First-principles data

Ba2ZrMoO6 (Fm-3m, No. 225), uniaxial [111] strain of -3.6% | DFT (PBEsol) | magnetic moment: 0.1 Bohr magnetons per atom
Ce2SnS5 (Pbam, No. 55), (100) in-plane biaxial strain of +1% | DFT (PBEsol) | magnetic moment: 0.2 Bohr magnetons per atom
Co2NiP2O8 (P2_1/c, No. 14) | DFT (r2SCAN) | magnetic moment: 0.0 Bohr magnetons per atom
MnTe (Fm-3m), +1.5% biaxial strain in the (111) plane, other dimensions held | hybrid DFT (HSE06) (remark: not the ground state; doubtful: the k-mesh, or the interpolation on it, may be too coarse) | magnetic moment: 2.5 Bohr magnetons per atom
LaCrGe2 (Cmcm, No. 63), applied [100]–[001] shear of +3.38% | DFT (PBEsol) | magnetic moment: 0.8 Bohr magnetons per atom
Ca2RhO4 (Cmce, No. 64) | DFT (r2SCAN) | magnetic moment: 0.1 Bohr magnetons per atom
CoRh2O4 (Fd-3m, No. 227) | BLYP | magnetic moment: 0.0 Bohr magnetons per atom
TiNb2MoCo8 (P-4m2, No. 115) | rev-vdW-DF2 | magnetic moment: 0.2 Bohr magnetons per atom
Fe2NF (R-3m, No. 166) | DFT (PBE) | magnetic moment: 0.8 Bohr magnetons per atom
MgMnTi2O6 (R3) | DFT (r2SCAN) | magnetic moment: 0.0 Bohr magnetons per atom
Sc2Ni2N3Cl3 (P-6m2, No. 187) | DFT (LDA) | magnetic moment: 0.2 Bohr magnetons per atom
CoCdCr4O8 (F-43m) | hybrid DFT (HSE06) (remark: not the ground state) | magnetic moment: 1.1 Bohr magnetons per atom
half-Heusler VFeSb, in the NbFeSb lattice | LDA (VWN) | magnetic moment: 0.0 Bohr magnetons per atom
Ti3ReS7Te (P3m1, No. 156) | rVV10 | magnetic moment: 0.0 Bohr magnetons per atom
NbCrN2 (P4/mmm, No. 123), uniaxial [100] strain of -3% | DFT (PBEsol) | magnetic moment: 0.6 Bohr magnetons per atom
Hf2CrN3 (P-3m1) | rSCAN | magnetic moment: 0.4 Bohr magnetons per atom
Co3As4O6F6 (I-43m, No. 217) | PBE+U | magnetic moment: 0.2 Bohr magnetons per atom
Mn2PBr (Cm, No. 8) | hybrid DFT (HSE06) | magnetic moment: 0.0 Bohr magnetons per atom
CuSnO3 (R-3), on the lattice of MnSnO3 | DFT (PBEsol) | magnetic moment: 0.0 Bohr magnetons per atom
MoO2 (Fm-3m, No. 225) | LAK | magnetic moment: 0.7 Bohr magnetons per atom
Mn2PbSn2O8 (C2, No. 5) | PBE+U | magnetic moment: 0.3 Bohr magnetons per atom
CuNi (P-6m2, No. 187), at a pressure of 5 GPa | LDA (VWN) (remark: doubtful) | magnetic moment: 0.0 Bohr magnetons per atom
Ni | DFT (PBEsol) | magnetic moment: 0.6 Bohr magnetons per atom; vs lab value: saturation moment per atom 0.6 μB (fcc)
GdAgSi2 (C2/m, No. 12) | PBE+U | magnetic moment: 0.0 Bohr magnetons per atom
LaYTi2O6 (Pm, No. 6) | DFT (PBEsol) | magnetic moment: 0.2 Bohr magnetons per atom
spinel ZnCr2S4 (Fd-3m, No. 227), in the ZnAl2S4 lattice | DFT (PBEsol) | magnetic moment: 0.9 Bohr magnetons per atom; vs lab value: unstrained ZnCr2S4 (Fd-3m): saturation moment per atom 0.8571 μB (single crystal, in a saturating field, 1.5 K, pulsed-field magnetisation)
Sr2RuSnO6 (P4/mbm, No. 127) | TPSS | magnetic moment: 0.2 Bohr magnetons per atom
Bi2FeAlO6 (R3, No. 146) | PBE0 | magnetic moment: 0.5 Bohr magnetons per atom
CrNiAs (P-62m, No. 189), biaxially strained by -3.6% in the (0001) plane, cell otherwise fixed | LAK | magnetic moment: 1.0 Bohr magnetons per atom; vs lab value: CrNiAs (P-62m): net moment 0.37 μB/atom (at 4.2 K, from magnetisation, by an Arrott plot, on a polycrystal)
BaSr2Ru3O9 (Cmmm, No. 65), (100) in-plane biaxial strain of -3% | DFT (PBE) (remark: doubtful) | magnetic moment: 0.3 Bohr magnetons per atom
EuBi3 (P4/mmm), -0.75% biaxial strain in the (001) plane | WC | magnetic moment: 0.0 Bohr magnetons per atom
Fe (I4/mmm, No. 139) | DFT (LDA) | magnetic moment: 0.0 Bohr magnetons per atom; vs lab value: Fe (bct, I4/mmm): saturation moment per atom 2.2 μB (40 K, 0.8 nm film on MgO(001), Au capped, polarised neutron reflection)